{"formula": "SbB5P6", "sg": "P-62m, no. 189", "case": "at 2 GPa", "xc": "PBE+D3(BJ)", "unit-cell edge length a [Å]": 5.834, "lattice parameter c [Å]": 6.350, "mass per unit volume [g/cc]": 3.209, "average nearest-neighbor distance ⟨d_NN⟩ [Å]": 1.905, "average of the 3 shortest interatomic distances from the Sb site [Å]": 2.363}
{"formula": "CoAl3", "sg": "Pm-3m, no. 221", "case": "+1.2% uniaxial strain along [111]", "xc": "GGA-PBEsol", "unit-cell edge length a [Å]": 3.770, "mass per unit volume [g/cc]": 4.337, "average nearest-neighbor distance ⟨d_NN⟩ [Å]": 2.652, "min. Co–1NN distance [Å]": 2.652, "maximum first-shell bond length around cobalt [Å]": 2.679, "avg. transverse strain ε_T [%]": -0.333}
{"formula": "Ag5CuSn2", "sg": "Pmm2, no. 25", "case": "-3% biaxial strain in the (100) plane", "xc": "GGA-PBE", "unit-cell edge length a [Å]": 4.969, "lattice parameter b [Å]": 5.747, "lattice parameter c [Å]": 5.110, "mass per unit volume [g/cc]": 9.563, "average nearest-neighbor distance ⟨d_NN⟩ [Å]": 2.851, "min. Ag–1NN distance [Å]": 2.807}
{"formula": "Ga2AlAs2Sb", "sg": "Imm2, no. 44", "xc": "r2SCAN meta-GGA", "unit-cell edge length a [Å]": 4.128, "lattice parameter b [Å]": 4.131, "lattice parameter c [Å]": 17.48, "mass per unit volume [g/cc]": 4.880, "average nearest-neighbor distance ⟨d_NN⟩ [Å]": 2.503, "min. Ga–1NN distance [Å]": 2.482}
{"formula": "YLuSc2In2N6", "sg": "C2, no. 5", "case": "at 2 GPa", "xc": "GGA-PBE", "unit-cell edge length a [Å]": 5.747, "lattice parameter b [Å]": 9.845, "lattice parameter c [Å]": 5.746, "mass per unit volume [g/cc]": 7.234, "average nearest-neighbor distance ⟨d_NN⟩ [Å]": 2.290, "average of the 4 shortest interatomic distances from the Lu site [Å]": 2.321}
{"formula": "Ge8S3Se5", "sg": "C2/m", "xc": "r2SCAN meta-GGA", "unit-cell edge length a [Å]": 13.54, "lattice parameter b [Å]": 7.817, "lattice parameter c [Å]": 6.781, "mass per unit volume [g/cc]": 5.258, "average nearest-neighbor distance ⟨d_NN⟩ [Å]": 2.743, "conventional unit cell angle β [degrees]": 109.4}
{"formula": "Gd11Ni4Ag9", "sg": "Cmmm, no. 65", "xc": "PBE+U", "unit-cell edge length a [Å]": 14.20, "lattice parameter b [Å]": 21.39, "lattice parameter c [Å]": 3.617}
{"formula": "monoclinic CoGe", "case": "-2.4% biaxial strain in the (001) plane", "lab value": "CoGe (C2/m): a = 11.65, b = 3.807, c = 4.945 Å (on the paper's own axes); unstrained CoGe (Ni3Sn4 type, C2/m): density 8.24 g/cm³ (pycnometric)", "xc": "GGA-PBEsol", "unit-cell edge length a [Å]": 11.25, "lattice parameter b [Å]": 3.623, "lattice parameter c [Å]": 4.950, "mass per unit volume [g/cc]": 8.787, "average nearest-neighbor distance ⟨d_NN⟩ [Å]": 2.336, "min. Ge–1NN distance [Å]": 2.316}
{"formula": "MgSn3O4", "sg": "P4mm", "case": "at 4 GPa", "xc": "PBE+D3(BJ)", "unit-cell edge length a [Å]": 3.839, "lattice parameter c [Å]": 8.426, "mass per unit volume [g/cc]": 5.944, "average nearest-neighbor distance ⟨d_NN⟩ [Å]": 2.130, "min. Mg–1NN distance [Å]": 1.968, "maximum first-shell bond length around magnesium [Å]": 1.968}
{"formula": "LaCo3Ni2In", "sg": "P6_3/mmc, no. 194", "xc": "GGA-PBE", "unit-cell edge length a [Å]": 4.917, "lattice parameter c [Å]": 20.34}
{"formula": "CdZnSeTe", "sg": "Pmm2, no. 25", "xc": "GGA-PBE", "unit-cell edge length a [Å]": 4.340, "lattice parameter b [Å]": 4.388, "lattice parameter c [Å]": 6.218, "mass per unit volume [g/cc]": 5.391, "average nearest-neighbor distance ⟨d_NN⟩ [Å]": 2.612, "min. Zn–1NN distance [Å]": 2.546}
{"formula": "SnZnSe2", "sg": "P-6m2, no. 187", "xc": "r²SCAN+rVV10", "unit-cell edge length a [Å]": 3.968, "lattice parameter c [Å]": 17.82, "mass per unit volume [g/cc]": 4.675, "average nearest-neighbor distance ⟨d_NN⟩ [Å]": 2.544}
{"formula": "BaH2", "sg": "Pnma", "case": "-2.4% uniaxial strain along [100]", "lab value": "BaH2 (Pnma): a = 6.792, b = 4.168, c = 7.858 Å (diffraction, on the paper's own axes); unstrained BaH2 (orthorhombic, Pnma): density 4.156 g/cm³", "xc": "GGA-PBEsol", "unit-cell edge length a [Å]": 6.473, "lattice parameter b [Å]": 4.143, "lattice parameter c [Å]": 7.724, "mass per unit volume [g/cc]": 4.468, "average nearest-neighbor distance ⟨d_NN⟩ [Å]": 2.623, "min. Ba–1NN distance [Å]": 2.546}
{"formula": "SmYMn4Ge4", "sg": "P4/mmm, no. 123", "xc": "GGA-PBE", "unit-cell edge length a [Å]": 3.960, "lattice parameter c [Å]": 10.89}
{"formula": "lonsdaleite Ge", "case": "+1.2% biaxial strain in the (0001) plane", "lab value": "Ge (P63/mmc): a = 3.986, c = 6.577 Å (nanostructure, synchrotron X-ray diffraction); unstrained Ge (phase not stated): density 5.33 g/cm³ (77 K)", "xc": "GGA-PBEsol", "unit-cell edge length a [Å]": 4.054, "lattice parameter c [Å]": 6.580, "mass per unit volume [g/cc]": 5.152, "average nearest-neighbor distance ⟨d_NN⟩ [Å]": 2.477, "min. Ge–1NN distance [Å]": 2.477, "maximum first-shell bond length around germanium [Å]": 2.478}
{"formula": "Co2Si", "sg": "P-62m", "case": "at 5 GPa", "lab value": "Co2Si (C37, Pnma) at ambient pressure: density 7.28 g/cm³", "xc": "GGA-PBEsol", "unit-cell edge length a [Å]": 5.708, "lattice parameter c [Å]": 3.396, "mass per unit volume [g/cc]": 7.587, "average nearest-neighbor distance ⟨d_NN⟩ [Å]": 2.229, "mean radius of the first coordination shell around the cobalt site [Å]": 2.438}
{"formula": "Sr2TiNbO6", "sg": "P4/mmm, no. 123", "xc": "GGA-PBE", "unit-cell edge length a [Å]": 4.007, "lattice parameter c [Å]": 8.007, "mass per unit volume [g/cc]": 5.322, "average nearest-neighbor distance ⟨d_NN⟩ [Å]": 2.149}
{"formula": "Pt3PdSi4", "sg": "Pm, no. 6", "case": "-1.6% biaxial strain in the (001) plane", "xc": "GGA-PBE", "unit-cell edge length a [Å]": 5.557, "lattice parameter b [Å]": 3.535, "lattice parameter c [Å]": 6.127, "mass per unit volume [g/cc]": 11.09, "average nearest-neighbor distance ⟨d_NN⟩ [Å]": 2.435, "min. Pd–1NN distance [Å]": 2.437}
{"formula": "SnMgO2", "sg": "P2_1/m, no. 11", "xc": "GGA-PBEsol", "unit-cell edge length a [Å]": 4.991, "lattice parameter b [Å]": 3.517, "lattice parameter c [Å]": 7.473, "mass per unit volume [g/cc]": 4.553, "average nearest-neighbor distance ⟨d_NN⟩ [Å]": 2.036, "conventional unit cell angle β [degrees]": 103.3}
{"formula": "half-Heusler NiMnSb", "sg": "F-43m", "case": "at 15 GPa", "lab value": "NiMnSb (MgAgAs type, F-43m) at ambient pressure: a = 5.915 Å; NiMnSb (C1_b half-Heusler, F-43m) at ambient pressure: density 7530 kg/m³", "xc": "GGA-PBEsol", "unit-cell edge length a [Å]": 5.639, "mass per unit volume [g/cc]": 8.720, "average nearest-neighbor distance ⟨d_NN⟩ [Å]": 2.442, "min. Mn–1NN distance [Å]": 2.442, "maximum first-shell bond length around manganese [Å]": 2.442, "ΔV/V [%]": -9.025}
{"formula": "MnPd", "sg": "Pm-3m, no. 221", "lab value": "a = 3.15 Å (diffraction)", "xc": "DFT-LDA", "unit-cell edge length a [Å]": 3.002, "mass per unit volume [g/cc]": 9.902, "average nearest-neighbor distance ⟨d_NN⟩ [Å]": 2.600}
{"formula": "MgZnGe2O4", "sg": "Pm, no. 6", "case": "Pm order with 50% unlike pairs", "xc": "r2SCAN meta-GGA", "unit-cell edge length a [Å]": 5.317, "lattice parameter b [Å]": 3.132, "lattice parameter c [Å]": 6.942, "mass per unit volume [g/cc]": 4.304, "average nearest-neighbor distance ⟨d_NN⟩ [Å]": 1.894}
{"formula": "HfTaSi2O8", "sg": "C2/m, no. 12", "xc": "r²SCAN+D3(BJ)", "unit-cell edge length a [Å]": 14.54, "lattice parameter b [Å]": 2.904, "lattice parameter c [Å]": 6.926, "mass per unit volume [g/cc]": 6.175, "average nearest-neighbor distance ⟨d_NN⟩ [Å]": 1.768, "conventional unit cell angle β [degrees]": 91.18}
{"formula": "InAlPSb", "sg": "Pm, no. 6", "xc": "DFT-LDA", "unit-cell edge length a [Å]": 7.305, "lattice parameter b [Å]": 4.213, "lattice parameter c [Å]": 7.306, "mass per unit volume [g/cc]": 4.618, "average nearest-neighbor distance ⟨d_NN⟩ [Å]": 2.502, "conventional unit cell angle β [degrees]": 109.6}
{"formula": "ordered Ge0.25Si0.75O2", "sg": "C2, no. 5", "case": "+2% biaxial strain in the (100) plane", "xc": "DFT-LDA", "unit-cell edge length a [Å]": 6.947, "lattice parameter b [Å]": 7.077, "lattice parameter c [Å]": 6.959, "mass per unit volume [g/cc]": 2.765, "average nearest-neighbor distance ⟨d_NN⟩ [Å]": 1.623, "min. Si–1NN distance [Å]": 1.609}
{"formula": "MnS", "sg": "Cmc21", "case": "-1.5% uniaxial strain along [100]", "lab value": "unstrained MnS (cubic, Fm-3m): density 3.99 g/cm³ (theoretical density)", "xc": "GGA-PBE", "unit-cell edge length a [Å]": 3.842, "lattice parameter b [Å]": 6.672, "lattice parameter c [Å]": 6.426, "mass per unit volume [g/cc]": 3.508, "average nearest-neighbor distance ⟨d_NN⟩ [Å]": 2.366, "min. S–1NN distance [Å]": 2.366}
{"formula": "chalcopyrite CuInS2", "sg": "I-42d, no. 122", "lab value": "a = 5.51 Å (chalcopyrite), density 4.78 g/cm³ (roquesite, calculated from cell, X-ray cell)", "xc": "GGA-PBE", "unit-cell edge length a [Å]": 5.578, "lattice parameter c [Å]": 11.24, "mass per unit volume [g/cc]": 4.606, "average nearest-neighbor distance ⟨d_NN⟩ [Å]": 2.378}
{"formula": "Na4Ag4SeSTe2", "sg": "I4mm, no. 107", "case": "+1.2% biaxial strain in the (001) plane", "xc": "r2SCAN meta-GGA", "unit-cell edge length a [Å]": 6.219, "lattice parameter c [Å]": 14.54, "mass per unit volume [g/cc]": 5.255, "average nearest-neighbor distance ⟨d_NN⟩ [Å]": 2.857, "min. Ag–1NN distance [Å]": 2.723, "maximum first-shell bond length around silver [Å]": 3.161}
{"formula": "Sn2Ge3SiN8", "sg": "Cm, no. 8", "case": "-1.2% uniaxial strain along [001]", "xc": "GGA-PBEsol", "unit-cell edge length a [Å]": 10.30, "lattice parameter b [Å]": 5.939, "lattice parameter c [Å]": 5.929, "mass per unit volume [g/cc]": 6.606, "average nearest-neighbor distance ⟨d_NN⟩ [Å]": 1.942, "min. N–1NN distance [Å]": 1.886}
{"formula": "2H-WSe2", "sg": "P63/mmc", "case": "at 4 GPa", "lab value": "WSe2 (hexagonal, P63/mmc) at ambient pressure: a = 3.28, c = 12.98 Å, density 9 g/cm³", "xc": "rev-vdW-DF2", "unit-cell edge length a [Å]": 3.261, "lattice parameter c [Å]": 12.53, "mass per unit volume [g/cc]": 9.833, "average nearest-neighbor distance ⟨d_NN⟩ [Å]": 2.529, "min. Se–1NN distance [Å]": 2.529, "maximum first-shell bond length around selenium [Å]": 2.529}
{"formula": "B2NP", "sg": "C2/m, no. 12", "case": "at 1.5 GPa", "xc": "PBE+D3(BJ)", "unit-cell edge length a [Å]": 13.81, "lattice parameter b [Å]": 2.814, "lattice parameter c [Å]": 5.025, "mass per unit volume [g/cc]": 2.409, "average nearest-neighbor distance ⟨d_NN⟩ [Å]": 1.555, "min. N–1NN distance [Å]": 1.451}
{"formula": "MgZnSnGeO6", "sg": "R3, no. 146", "xc": "GGA-PBEsol", "unit-cell edge length a [Å]": 5.153, "lattice parameter c [Å]": 13.89, "mass per unit volume [g/cc]": 5.878, "average nearest-neighbor distance ⟨d_NN⟩ [Å]": 1.954, "min. Mg–1NN distance [Å]": 2.064, "maximum first-shell bond length around magnesium [Å]": 2.148}